Computed values

At the DFT-r2SCAN level, the V_Hg[0] defect (site 1 of 4) in Hg2ZnSTe2 [Cm] (supercell size: 36 atoms, reference: pure elements) (remark: doubtful: it includes the strain energy of another functional's geometry) shows a defect formation enthalpy ΔH_f of 0.6 eV.

At the r²SCAN+rVV10 level, a 2D slab of antimonselite (Sb2Se3) (2-layer slab) shows an ionization potential of 5.2 eV. Experimentally, Sb2Se3 (orthorhombic, Pbnm setting, Pnma) has an ionisation energy of 5.13 eV ((100) face, XPS valence band edge and secondary electron cut-off).

According to DFT-PBEsol, the (11-20) surface of FeCo3Ni2 [P3m1] (3.7 Å film) has a computed E_gap of 0.0 eV.

According to DFT (LDA), Mg5S3TeSe [Imm2] (remark: doubtful) has a m_e* of 0.27 m_e.

At the r²SCAN+D3(BJ) level, a 2D slab of HfZrV2S8 [C2/m] (1-layer) (remark: doubtful: the cells may differ in a second way, such as a distortion that only some of them made, so their differences needn't come from the stated change) shows a computed E_gap of 0.0 eV.

At the DFT-PBEsol level, Cu6BiSbSe8 [Amm2] shows a DOS within ~0.4 eV of E_F of 0.543 states/eV per atom and an enthalpy of mixing ΔH_mix from the Pmm2 end members Cu3SbSe4 and Cu3BiSe4 of -0.818 meV/atom.

At the DFT-HSE06 level, Bi substituting for Sn in AuIn3SnSb [Pmm2] (1 in 4) shows a DOS within ~0.4 eV of E_F of 0.419 states/eV per atom.

According to DFT-r2SCAN, GaB7In4P8As4 [Fmm2] has a ΔE_f of -0.1 eV/atom.

At the DFT-r2SCAN level, the (110) surface of ScAuAg [P4/mmm] (5.0 Å film) shows an E_surf of 1.2 J/m².

According to DFT-PBEsol, the (100) surface of Fe4Pd4Ni5 [I4/m] (9.4 Å film) has a vacuum work function of 4.6 eV.

According to DFT-PBEsol, the Ag_Zn defect in Be3ZnSe4 [P-43m] (1/8 substitution) (remark: doubtful) has a net magnetic moment of the simulation cell (spin only) of 0.209 μB and a max. atomic spin moment m_s of 0.029 μB.

According to DFT-r2SCAN, Ga substituting for Ge (site 1 of 3) in MgLa2Ir3Ge4 [C222] (1 in 12) has a substitution energy E_sub of 0.1 eV.

According to DFT-r2SCAN, the Al_Zn defect (site 1 of 2) in MgZn2Te3 [P21] (1/8 substitution) has a substitution energy E_sub of 1.5 eV.

At the SCAN level, the (110) surface of In2SbBi [I-42d] (4.7 Å film) shows an ionization potential of 4.7 eV.

According to DFT-r2SCAN, the Bi_Te defect (site 1 of 3) in Cd7S3SeTe3 [Cm] (1/9 substitution) (remark: doubtful: the moment doesn't fit the electron count, so bands are partly filled on this k-mesh) has a computed electronic gap between occupied and empty levels of 0.000 eV.

At the DFT-HSE06 level, the Te_i[0] defect in Ag5BiTe6 [C2/m] (36-site supercell) shows a DOS within ~0.4 eV of E_F of 0.420 states/eV per atom.

According to DFT-PBEsol, MgAu2ZnAl(11-20) surface [P3m1] (t_film = 4.4 Å) has a DOS within ~0.2 eV of E_F of 0.439 states/eV per atom.

According to DFT-HSE06, Cu4Hg2Sn2Te7I [P1] (close dopant pair) (remark: doubtful: it includes the strain energy of another functional's geometry) has an energy of the pair relative to the two isolated defects of -0.324 eV.

According to DFT-r2SCAN, YNbO4 [I41/amd] has a m_e* of 1.03 m_e.

At the DFT (LDA) level, CaAgBi(10-10) surface [P63mc] (t_film = 12.5 Å) shows an electron affinity (EA) of 4.4 eV.

According to DD-RSH-CAM, the V_Rb[0] defect (11-fold site) in Rb4CuSi2O7 [P-1] (28-site supercell) has a net magnetic moment of the simulation cell (spin only) of 1 μB and a max. atomic spin moment m_s of 0.797 μB.

At the DFT-PBEsol level, the V_Te[0] defect (site 3 of 6) in WMo3S2Te6 [Cm] (supercell size: 24 atoms, reference: pure elements) (remark: doubtful: it includes the strain energy of another functional's geometry) shows a defect formation enthalpy ΔH_f of 2.9 eV.

According to DFT-HSE06, the (010) surface of IrF4 [Fdd2] (11.9 Å film) has a computed E_gap of 0.8 eV.

According to DFT-PBEsol, Sb4SiSe4S4 [Imm2] has a G_Hill of 6.44 GPa, a VRH Young's modulus of 18.27 GPa, a maximum zone-centre vibrational frequency of the computational cell of 478.2 1/cm, a median ħω of optical transitions of 3.175 eV, an enthalpy of mixing ΔH_mix from the F-43m end members Sb4SiSe8 and Sb4SiS8 of 3.997 meV/atom and a Hill-averaged Poisson ratio of 0.418.

According to r²SCAN+rVV10, the Al_Fe defect in Ba3Fe2SnO9 [P4/mmm] (1/4 substitution) (remark: doubtful: it includes the strain energy of another functional's geometry) has a substitution energy E_sub of -3.0 eV.

According to PBEsol+DMFT, MoAl3Cu2 [Imm2] has a largest local d moment surviving at long times in the paramagnet of 0.180 μB, a largest instantaneous d-electron local moment of 1.734 μB and an effective mass enhancement of 1.109.

At the DFT-PBEsol level, the V_Ga[0] defect (site 1 of 3) in Ga3AlP3Sb [Pmm2] (32-site supercell) shows a computed electronic gap between occupied and empty levels of 0.000 eV.

At the DFT-PBEsol level, CoAg3Cu2(11-20) surface [P3m1] (t_film = 8.2 Å) shows a total magnetic moment per atom of 0.3 Bohr magnetons per atom.

According to SevenNet-0 (machine-learned potential), Ca2Sc2AlZn7 [P21] (middle dopant–dopant configuration) has an energy of the pair relative to the two isolated defects of 0.005 eV.

According to DFT-HSE06, HfTiS4(100) surface [P21] (t_film = 11.6 Å) has a computed min. direct gap of 1.339 eV.

According to DFT-HSE06, Y6ZnSe5(010) surface [C2/m] (t_film = 12.1 Å) (remark: doubtful: it includes the strain energy of another functional's geometry) has an E_surf of 0.9 J/m².

At the AM05 level, the V_Co[0] defect in NiCo2Te4 [I41/amd] (supercell size: 28 atoms, reference: pure elements) (remark: doubtful: it includes the strain energy of another functional's geometry) shows a defect formation enthalpy ΔH_f of 0.9 eV.